Computed values

compound & symmetry & case & method & volume [Å³/atom] & measured \\
\hline
Rb$_{2}$LiSc$_{3}$S$_{6}$ & P$\bar{3}$m1 & - & r²SCAN+rVV10 & 21.8 & - \\
Cu2HfO4 & R-3m & - & r2SCAN meta-GGA & 12.7 & - \\
W$_{2}$O$_{2}$I$_{3}$ & C2/m & spin-restricted & r²SCAN+rVV10 & 26.4 & - \\
Ba$_{2}$Fe$_{6}$O$_{11}$ & P$\bar{6}$ & - & r²SCAN+U & 15.5 & Ba2Fe6O11 (Pnnm): volume 13.97 Å³/atom (diffraction) \\
GeTeSe4 & P21/c & - & r²SCAN+rVV10 & 31.2 & - \\
LiSi$_{2}$N$_{3}$ & Cmc2$_{1}$ & - & PBE0 & 9.7 & - \\
ZnW2O6 & Pmn21 & - & r²SCAN+U & 11.6 & - \\
FeHf$_{2}$ZrN$_{5}$ & Cm & - & r2SCAN meta-GGA & 11.8 & - \\
Fe2ZrS7 & Pmn21 & - & r²SCAN+rVV10 & 16.6 & - \\
Fe$_{2}$GeO$_{5}$ & Pbam & - & HSE06 hybrid DFT & 12.4 & - \\
Ga3Al2N5 & C2 & - & r2SCAN meta-GGA & 11.0 & - \\
Tm$_{2}$GeTe$_{4}$ & Fd$\bar{3}$m & - & r²SCAN+rVV10 & 34.4 & - \\
Mn$_{3}$WN$_{4}$ & I$\bar{4}$2m & - & r2SCAN meta-GGA & 12.5 & - \\
PtN2O7 & P-1 & - & r²SCAN+rVV10 & 12.4 & - \\
Ti$_{2}$GeO$_{5}$ & Imma & - & r²SCAN+U & 12.1 & - \\
CuMnOSe & P2$_{1}$/c & - & r²SCAN+rVV10 & 15.6 & - \\
CsTi$_{2}$BiTe & I4mm & - & r2SCAN meta-GGA & 33.0 & - \\
Mo$_{19}$O$_{48}$ & P2 & - & r²SCAN+U & 18.1 & - \\
InTa$_{2}$N$_{2}$ & P$\bar{3}$ & - & r2SCAN meta-GGA & 14.2 & - \\
CrV$_{2}$O$_{5}$ & Cc & - & HSE06 hybrid DFT & 10.1 & - \\
Ta$_{2}$NiO$_{4}$Se$_{2}$ & P2$_{1}$/c & - & r²SCAN+rVV10 & 14.6 & - \\
Cu4FeS4 & I-42m & - & r2SCAN meta-GGA & 16.6 & - \\
BaMo$_{2}$O$_{4}$ & P2$_{1}$2$_{1}$2 & - & r²SCAN+U & 15.6 & - \\
Ba$_{2}$NbMoO$_{6}$ & Fm$\bar{3}$m & - & r2SCAN meta-GGA & 13.7 & - \\
K$_{2}$BaSnTe$_{4}$ & I$\bar{4}$2m & - & r²SCAN+rVV10 & 36.8 & - \\
CuCoVO$_{4}$ & Imma & - & r²SCAN+U+rVV10 & 10.5 & - \\
CuCo$_{3}$O$_{5}$ & P3m1 & - & r²SCAN+U & 10.2 & - \\
Bi$_{2}$Cu$_{2}$O$_{5}$ & C2/c & - & r²SCAN+rVV10 & 13.4 & - \\
YBiHfO$_{5}$ & P2$_{1}$/c & - & r²SCAN+rVV10 & 13.7 & - \\
HfNb$_{2}$O$_{7}$ & I4mm & - & r²SCAN+rVV10 & 12.8 & - \\
Nb7Ge & Pm-3 & - & r2SCAN meta-GGA & 17.7 & - \\
CuHfTaTe$_{5}$ & P2$_{1}$/m & - & r²SCAN+rVV10 & 28.0 & - \\